Q: What does HSE06 give for the (110) surface of CaLa4Ag5 (space group P4/mmm) (5.2 Å film)?
A: The theoretical electronic band gap is 0.0 eV.

Task: estimate the HSE06 result for the (010) surface of Ga2Al2NP3 (space group Cm) (7.3 Å film).
Answer: theoretical electronic band gap 2.3 eV

Task: estimate the HSE06 result for La4AlIn3Se8 (space group Cm).
Answer: theoretical electronic band gap 0.5 eV

Task: estimate the r2SCAN result for Ag2GeTe3(010) (space group Cmc21) (7.6 Å film).
Answer: theoretical electronic band gap 0.9 eV
In the lab, bulk Ag2GeTe3 (phase not stated) shows a band gap of 0.25 eV (electrical).

Q: What does HSEsol give for Cs2SnCl4Br2(100) (space group I4/mmm) (11.3 Å film)?
A: The theoretical electronic band gap is 3.6 eV.

Task: estimate the LDA result for ordered CdS0.8Se0.2(100) (space group I-4) (9.3 Å film).
Answer: theoretical electronic band gap 0.9 eV

Q: What does HSE06 give for CaMgYZn (space group P4mm)?
A: The theoretical electronic band gap is 0.0 eV.

Task: estimate the HSE03 result for GdCu2Ge2(100) (space group I4/mmm) (8.1 Å film).
Answer: theoretical electronic band gap 0.0 eV

Task: estimate the vdW-DF2 result for HfTi2S3Se3 (space group Cm).
Answer: theoretical electronic band gap 0.0 eV

Q: What does HISS give for NiCu3(100) (space group I4/mmm) (3.6 Å film)?
A: The theoretical electronic band gap is 0.0 eV.
In experiments on bulk Cu0.75Ni0.25 (alloy, Fm-3m), the band gap is 0 eV (metallic, no gap).

Q: What does HSEsol give for TiV3C2P2(11-20) (space group P3m1) (4.6 Å film)?
A: The theoretical electronic band gap is 0.0 eV.

Q: What does PBEsol give for La3IrAu(110) (space group Cmcm) (11.9 Å film)?
A: The theoretical electronic band gap is 0.0 eV.

Task: estimate the PBEsol result for the (001) surface of Nb3Ru (space group Cmcm) (6.8 Å film).
Answer: theoretical electronic band gap 0.0 eV

Q: What does r2SCAN give for Li2SnF6(001) (space group P42/mnm) (4.6 Å film)?
A: The theoretical electronic band gap is 6.6 eV.

Q: What does HSE06 give for NaLiInGaS4 (space group C2)?
A: The theoretical electronic band gap is 3.7 eV.

Task: estimate the HSE06 result for IrSbTe(001) (space group P213) (12.8 Å film).
Answer: theoretical electronic band gap 0.8 eV

Task: estimate the HISS result for a (110) film of HfAuAg (about 8 Å thick, with Cd for the outermost Ag).
Answer: theoretical electronic band gap 0.0 eV

Task: estimate the PBEsol result for a (100) thin film of YbCu2Si2 (about 8 Å thick, with Ag for the outermost Cu).
Answer: theoretical electronic band gap 0.0 eV

Q: What does LDA give for a sheet of CaI2 (space group R-3m) (4 layers)?
A: The theoretical electronic band gap is 3.5 eV.
Experimentally, bulk CaI2 (P-3m1) has a band gap of 6.0 eV.

Q: What does rev-vdW-DF2 give for TaTcIrAl(110) (space group F-43m) (8.7 Å film)?
A: The theoretical electronic band gap is 0.0 eV.

Q: What does TASK give for BaSrW2O8 (space group I-4)?
A: The theoretical electronic band gap is 5.5 eV.

Q: What does HISS+SOC give for a (100) film of Y2IrSi2 (about 13 Å thick (on the ordered crystal's own axes), with Sc for the outermost Y)?
A: The theoretical electronic band gap is 0.0 eV.

Task: estimate the HSE06 result for the (110) surface of GaAl2As3 (space group Cmc21) (12.0 Å film).
Answer: theoretical electronic band gap 2.1 eV

Task: estimate the HSE06 result for the (110) surface of GaTaO4 (space group C2/m) (10.8 Å film).
Answer: theoretical electronic band gap 5.3 eV
When bulk GaTaO4 (P2/c) is measured, the band gap is 4.61 eV (powder, diffuse reflectance).

Task: estimate the HSE06 result for TaV5C4 (space group C2/m).
Answer: theoretical electronic band gap 0.0 eV

Q: What does HSE06 give for a (101) film of Fe6Co2N (about 8 Å thick (on the ordered crystal's own axes))?
A: The theoretical electronic band gap is 0.0 eV.

Task: estimate the HSE06 result for Ca3IrIn3Ge2(10-10) (space group P-62m) (6.3 Å film).
Answer: theoretical electronic band gap 0.0 eV

Task: estimate the HISS result for HfZr3CN3(110) (space group P4mm) (6.9 Å film).
Answer: theoretical electronic band gap 0.0 eV

Q: What does HISS give for TiSnS4(001) (space group P21/c) (12.2 Å film)?
A: The theoretical electronic band gap is 0.9 eV.

Task: estimate the EV93 result for the (10-10) surface of Hf3Zr3AuSb2 (space group P-62m) (6.7 Å film).
Answer: theoretical electronic band gap 0.0 eV

Q: What does HSE03 give for a (10-10) thin film of GdPdSb (about 8 Å thick, with Au for the outermost Pd)?
A: The theoretical electronic band gap is 0.0 eV.

Q: What does optB88-vdW give for TaMoN2(11-20) (space group P-6m2) (5.7 Å film)?
A: The theoretical electronic band gap is 0.0 eV.